| Formula | Method | Calculated E_gap [eV] | expt. |
|---|---|---|---|
| o-CsCu5S3 | HSE06 | 1.17 | band gap 1.41 eV (UV-vis diffuse reflectance) |
| zinc-blende BP | HSE06 | 1.96 | band gap 2.0 eV (300 K) |